At the DFT (PBE) level, YMn2O4 (No. 15) (remark: not the ground state) shows a lattice constant a of 8.908 Å, a lattice constant b of 8.713 Å, a lattice constant c of 6.370 Å, a density of 4.735 g/cm³, a mean distance to the nearest neighbour of 2.021 Å and a β of the conventional cell of 131.8 °.
According to DFT (PBE), V7CrAs2P4 (Cmcm) has a lattice constant a of 3.269 Å, a lattice constant b of 13.39 Å and a lattice constant c of 17.49 Å.
According to DFT (PBE), ordered Sn0.0625Ge0.5625Si0.375 (No. 156) (-1.2% isotropic strain within the (0001) plane) has a lattice constant a of 3.976 Å, a lattice constant c of 26.60 Å, a density of 4.291 g/cm³, a mean distance to the nearest neighbour of 2.438 Å, a shortest distance from Sn to its first shell of neighbours of 2.557 Å and a longest distance from Sn to its first shell of neighbours of 2.623 Å.
At the DFT (PBE) level, Sc6AlInN8 (No. 10) (+1% [010] uniaxial strain) shows a lattice constant a of 5.515 Å, a lattice constant b of 3.222 Å, a lattice constant c of 10.46 Å, a density of 4.755 g/cm³, a mean distance to the nearest neighbour of 2.207 Å and a shortest distance from In to its first shell of neighbours of 2.261 Å.
According to DFT (PBE), AgAsO3 (No. 15) has a lattice constant a of 11.46 Å, a lattice constant b of 11.08 Å, a lattice constant c of 5.202 Å, a density of 4.833 g/cm³, a mean distance to the nearest neighbour of 1.809 Å and a β of the conventional cell of 106.4 °.
According to PBE+U, MgMnFeO4 (No. 31) has a lattice constant a of 10.33 Å, a lattice constant b of 5.268 Å and a lattice constant c of 5.760 Å.
At the DFT (PBEsol) level, ordered Ta0.5Nb0.5W (No. 12) shows a lattice constant a of 5.557 Å, a lattice constant b of 9.055 Å, a lattice constant c of 2.783 Å, a density of 16.17 g/cm³, a mean distance to the nearest neighbour of 2.772 Å and a β of the conventional cell of 109.7 °.
According to DFT (PBEsol), Cu2ZnSnS4 (I-42m) (+0.75% biaxial strain in the (110) plane) has a lattice constant a of 5.378 Å, a lattice constant c of 10.85 Å, a density of 4.652 g/cm³, a mean distance to the nearest neighbour of 2.307 Å, a shortest distance from Zn to its first shell of neighbours of 2.339 Å and a longest distance from Zn to its first shell of neighbours of 2.346 Å. When unstrained Cu2ZnSnS4 (kesterite, I-42m) is measured, a = 5.427, c = 10.848 Å (powder, X-ray diffraction) and the density is 4.567 g/cm³ (powder, X-ray density, X-ray diffraction).
At the DFT (PBEsol) level, Hf2ZrTiO8 (No. 21) (+3.6% isotropic strain within the (001) plane) shows a lattice constant a of 5.762 Å, a lattice constant b of 10.70 Å, a lattice constant c of 5.326 Å, a density of 6.311 g/cm³, a mean distance to the nearest neighbour of 2.012 Å and a shortest distance from Zr to its first shell of neighbours of 2.091 Å.
According to PBE+U, MnB2O4 (No. 15) has a lattice constant a of 9.733 Å, a lattice constant b of 5.877 Å, a lattice constant c of 4.491 Å and a β of the conventional cell of 107.9 °.
At the DFT (LDA) level, BaSrTi2O6 (BST 50/50) (No. 225) shows a lattice constant a of 7.792 Å, a density of 5.849 g/cm³ and a mean distance to the nearest neighbour of 2.110 Å.
According to DFT (PBE), NaSnP (No. 186) has a lattice constant a of 3.931 Å, a lattice constant c of 11.75 Å, a density of 3.647 g/cm³, a mean distance to the nearest neighbour of 2.742 Å, a shortest distance from Na to its first shell of neighbours of 2.967 Å and a longest distance from Na to its first shell of neighbours of 2.967 Å. As measured, it has a = 3.882, c = 11.68 Å (298 K, powder XRD).
According to DFT (PBEsol), TaNbO5 (No. 8) has a lattice constant a of 12.94 Å, a lattice constant b of 3.834 Å, a lattice constant c of 3.904 Å, a density of 6.066 g/cm³, a mean distance to the nearest neighbour of 1.883 Å and a β of the conventional cell of 90.50 °.
According to DFT (r2SCAN), AgCu (P4/mmm) (+3% uniaxial strain along [001]) (remark: doubtful: the k-mesh, or the interpolation on it, may be too coarse) has a lattice constant a of 2.743 Å and a lattice constant c of 3.867 Å.
According to DFT (PBEsol), Mg5CdO6 (No. 12) has a lattice constant a of 15.87 Å, a lattice constant b of 3.038 Å, a lattice constant c of 5.287 Å, a density of 4.559 g/cm³, a mean distance to the nearest neighbour of 2.111 Å and a β of the conventional cell of 109.4 °.
According to DFT (PBEsol), Sc6GaN7 (No. 71) (+0.5% isotropic strain within the (100) plane) has a lattice constant a of 3.135 Å, a lattice constant b of 4.489 Å, a lattice constant c of 22.00 Å, a density of 4.694 g/cm³, a mean distance to the nearest neighbour of 2.210 Å and a shortest distance from N to its first shell of neighbours of 2.175 Å.
According to DFT (PBE), ScInGa2O6 (No. 146) (+2% isotropic strain within the (0001) plane) has a lattice constant a of 5.385 Å, a lattice constant c of 13.79 Å, a density of 5.684 g/cm³, a mean distance to the nearest neighbour of 2.009 Å, a shortest distance from Ga to its first shell of neighbours of 1.975 Å and a longest distance from Ga to its first shell of neighbours of 2.180 Å.
According to DFT (PBE), Pb2SnSe3 (No. 164) (under an applied pressure of 1 GPa) has a lattice constant a of 4.330 Å, a lattice constant c of 10.62 Å, a density of 7.419 g/cm³, a mean distance to the nearest neighbour of 3.051 Å, a shortest distance from Pb to its first shell of neighbours of 3.080 Å and a longest distance from Pb to its first shell of neighbours of 3.086 Å.
According to DFT (PBEsol), Au5Sb (No. 155) (+0.8% isotropic strain within the (0001) plane) has a lattice constant a of 5.226 Å, a density of 16.80 g/cm³, a mean distance to the nearest neighbour of 2.870 Å, a shortest distance from Sb to its first shell of neighbours of 2.915 Å, a longest distance from Sb to its first shell of neighbours of 3.018 Å and a strain normal to the (0001) plane of -1.045 %.
According to DFT (PBEsol), Na3Hg (No. 225) (under an applied pressure of 6 GPa) has a lattice constant a of 7.001 Å, a density of 5.218 g/cm³, a mean distance to the nearest neighbour of 3.031 Å, a shortest distance from Na to its first shell of neighbours of 3.031 Å, a longest distance from Na to its first shell of neighbours of 3.031 Å and a change in volume of -21.40 %. Experimentally, Na3Hg (α, Na3As type, P63/mmc) at ambient pressure has a density of 3.56 g/cm³ (307 K, X-ray density from lattice parameters).
At the DFT (PBE) level, LaSc2SbO6 (No. 155) shows a lattice constant a of 5.757 Å, a lattice constant c of 13.97 Å, a density of 5.550 g/cm³ and a mean distance to the nearest neighbour of 2.143 Å.
According to DFT (PBEsol), PbGeCSi (Pm) (+1% biaxial strain in the (001) plane) has a lattice constant a of 6.794 Å, a lattice constant b of 3.202 Å, a lattice constant c of 8.148 Å, a density of 6.146 g/cm³, a mean distance to the nearest neighbour of 2.091 Å and a shortest distance from Ge to its first shell of neighbours of 2.370 Å.
At the DFT (PBEsol) level, ordered Sc0.5In0.5N (No. 25) shows a lattice constant a of 3.238 Å, a lattice constant b of 4.586 Å, a lattice constant c of 9.624 Å, a density of 6.547 g/cm³ and a mean distance to the nearest neighbour of 2.251 Å.
At the DFT (PBEsol) level, 6H-carborundum shows a lattice constant a of 3.081 Å, a lattice constant c of 15.12 Å, a density of 3.216 g/cm³, a mean distance to the nearest neighbour of 1.886 Å, a shortest distance from C to its first shell of neighbours of 1.885 Å and a longest distance from C to its first shell of neighbours of 1.895 Å. Experimentally, it has a = 3.08, c = 15.1 Å (6H, 300 K) and a density of 3.21 g/cm³ (6H, calculated from cell, X-ray).
At the DFT (PBE) level, Cu2InGaO4 (No. 58) (+1% isotropic strain within the (100) plane) shows a lattice constant a of 5.501 Å, a lattice constant b of 11.72 Å, a lattice constant c of 3.218 Å, a density of 6.014 g/cm³, a mean distance to the nearest neighbour of 1.932 Å and a shortest distance from Cu to its first shell of neighbours of 1.872 Å.
At the DFT (PBE) level, ordered W0.6Mo0.4 (No. 12) (+1% isotropic strain within the (010) plane) shows a lattice constant a of 13.24 Å, a lattice constant b of 4.450 Å, a lattice constant c of 2.779 Å, a density of 15.23 g/cm³, a mean distance to the nearest neighbour of 2.743 Å and a shortest distance from Mo to its first shell of neighbours of 2.742 Å.
At the PBE+D3(BJ) level, In3Se2S (Cm) (-1.5% biaxial strain in the (001) plane) shows a lattice constant a of 20.37 Å, a lattice constant b of 3.927 Å, a lattice constant c of 8.633 Å, a density of 5.327 g/cm³, a mean distance to the nearest neighbour of 2.586 Å and a shortest distance from In to its first shell of neighbours of 2.531 Å.
According to PBE+U, Sr5Mn2InO10 (No. 139) has a lattice constant a of 5.382 Å and a lattice constant c of 17.82 Å.
According to DFT (PBE), ordered Hf0.5Zr0.5O2 (No. 7) (+1.5% isotropic strain within the (100) plane) has a lattice constant a of 5.110 Å, a lattice constant b of 5.295 Å, a lattice constant c of 5.432 Å, a density of 7.649 g/cm³, a mean distance to the nearest neighbour of 2.093 Å and a shortest distance from O to its first shell of neighbours of 2.055 Å.
At the PBE+U level, Li2BaV2O7 (No. 63) shows a lattice constant a of 17.64 Å, a lattice constant b of 5.466 Å and a lattice constant c of 5.468 Å.
At the DFT (PBE) level, YScB2O6 (R-3) (+2% biaxial strain in the (0001) plane) shows a lattice constant a of 4.991 Å, a lattice constant c of 15.71 Å, a density of 3.696 g/cm³, a mean distance to the nearest neighbour of 1.563 Å, a shortest distance from Sc to its first shell of neighbours of 2.153 Å and a longest distance from Sc to its first shell of neighbours of 2.153 Å.
According to DFT (PBEsol), ordered Sn0.3125Ge0.6875 (No. 25) (-1.5% isotropic strain within the (010) plane) has a lattice constant a of 4.145 Å, a lattice constant b of 17.03 Å, a lattice constant c of 5.864 Å, a density of 5.587 g/cm³, a mean distance to the nearest neighbour of 2.501 Å and a shortest distance from Sn to its first shell of neighbours of 2.603 Å.